First-principles data

YPdMgGe2 [I-4m2] | PBEsol (remark: without LO-TO splitting) | ω_max(Γ): 309 cm⁻¹
SnCsTeS2 [P1, #1] | r2SCAN | atomic volume: 37.2 Å^3/atom
rock-salt VC [Fm-3m, #225], [110]–[001] shear strain: +2.25% | HSE06 | lowest zone-center optical phonon frequency (negative if imaginary): 554.6 cm⁻¹
InBa3O [Pm-3m, #221] | PBEsol | ΔH_f: -1.28 eV/atom
Sn2Ge7CSi2 [P1, #1] | r2SCAN | average bond length from C to its 4 closest atoms: 2.055 Å
WVP2 [Pmc21, #26] | r2SCAN+SOC | atomic volume: 13.9 Å^3/atom
ZnBeTe2 [P3m1, #156], -1.5% equibiaxial strain in (0001) | r2SCAN | cell parameter a: 4.087 Å | c-axis lattice parameter: 6.911 Å | volumetric mass density: 5.474 g/cc | mean nearest-neighbour (NN) spacing: 2.494 Å | minimum distance from Te to its nearest neighbors: 2.453 Å | longest Te–neighbour distance in the first coordination sphere: 2.626 Å
In2AlSb3 [Cm] | PBEsol | ΔH_f: -0.08 eV/atom
CrB-type NbB [Cmcm], +0.8% biaxial strain in the (001) plane | r2SCAN | cell parameter a: 3.325 Å | lattice constant b: 8.814 Å | c-axis lattice parameter: 3.154 Å | volumetric mass density: 7.454 g/cc | mean nearest-neighbour (NN) spacing: 2.147 Å | minimum distance from B to its nearest neighbors: 1.876 Å [experiment: NbB (Cmcm): a = 3.296, b = 8.722, c = 3.165 Å (polycrystal, 295 K, powder X-ray diffraction, on the paper's own axes); unstrained NbB (Cmcm): density = 7.5 g/cm³ (theoretical (X-ray) density)]
SnBa2SbO6 [Fm-3m, #225] | PBEsol | ΔH_f: -2.24 eV/atom
ordered Mg0.75Cd0.25S0.25Se0.25Te0.5 [Cm, #8] | r2SCAN (remark: without LO-TO splitting) | ω_max(Γ): 307 cm⁻¹
AsCl2Br [P1, #1], P = 6 GPa | PET-OMat-S+D3(BJ) (machine-learned potential) | lowest zone-center optical phonon frequency (negative if imaginary): 78.84 cm⁻¹
CuNi [C2/m, #12] | SevenNet-0 (machine-learned potential) | atomic volume: 11.2 Å^3/atom
VZrI6 [P-31m, #162], P = 4 GPa | LDA (remark: not the ground state) | atomic volume: 29.2 Å^3/atom
NaScCu2Cl6 [R-3] | PBEsol | Θ_D (elastic): 207.2 K
BaSrCuZn [R3m], on the lattice of BaSrPtZn | HSE06 | DOS near E_F (about ±0.2 eV): 0.681 states/eV per atom
Sr3Ga2As4 [C2/m], on the lattice of Sr3In2As4 | AM05 | DOS near E_F (about ±0.2 eV): 0.070 states/eV per atom
CuSr2Ge [Amm2, #38] | rev-vdW-DF2 | atomic volume: 29.1 Å^3/atom
AlAgNi [Cmcm, #63] | HSE06 (remark: doubtful: it relaxed to a cell whose proportions differ from the given one's by over 8%) | ΔH_f: -0.29 eV/atom
CuGaSeTe [I212121] | HSEsol+SOC | Γ-point frequency of the computational cell's topmost phonon branch: 233.8 cm⁻¹
RbAu3Si [R3m], +1.5% biaxial strain in the (11-20) plane | HISS | atomic volume: 23.8 Å^3/atom
rhombohedral Al4C3 [R-3m, #166], [0001]–[11-20] shear strain: +5.4% | r2SCAN (remark: without LO-TO splitting) | ω_max(Γ): 881 cm⁻¹ [experiment: unstrained Al4C3 (R-3m): highest zone-centre phonon = 864.4 cm⁻¹ (powder, Raman)]
GaHgRbF6 [P312, #149] | HSE06 (remark: without LO-TO splitting) | ω_max(Γ): 510 cm⁻¹
Ta5NbC2N4 [Amm2] | optB86b-vdW | DOS near E_F (about ±0.4 eV): 0.250 states/eV per atom
ordered Mg0.5Cd0.5SiP2 [I-4, #82] | PBEsol | elastic stiffness constant C13: 65.79 GPa | elastic stiffness constant C33: 95.70 GPa | elastic stiffness constant C44: 50.74 GPa | Poisson's ratio (Voigt–Reuss–Hill average): 0.302 | v_L (polycrystal): 6.359 km/s | speed of sound (shear waves, polycrystal): 3.386 km/s
SiBr3 [R-3, #148], P = 1 GPa | r2SCANh | calculated minimum direct band gap: 5.408 eV
cubic Sr2Si, +1.6% equibiaxial strain in (001) | HSEsol | calculated minimum direct band gap: 0.707 eV
ordered Bi2Se0.5Te2.5 [R-3m, #166] | r2SCAN+rVV10 | ΔH_f: -0.30 eV/atom
SnCuAgSc [F-43m, #216] | PBEsol | atomic volume: 17.4 Å^3/atom
ordered Sr2SnTe0.5Se2.5 [C2/m, #12] | r2SCANh | calculated VBM–CBM gap: 2.00 eV
ordered SnS0.6Se0.4 [Immm, #71] | PBEsol | lowest zone-center optical phonon frequency (negative if imaginary): -41.02 cm⁻¹
Sn2Zn2GeO8 [C2, #5] | r2SCAN | average bond length from Ge to its 6 closest atoms: 1.920 Å | average bond length from Sn to its 6 closest atoms: 2.069 Å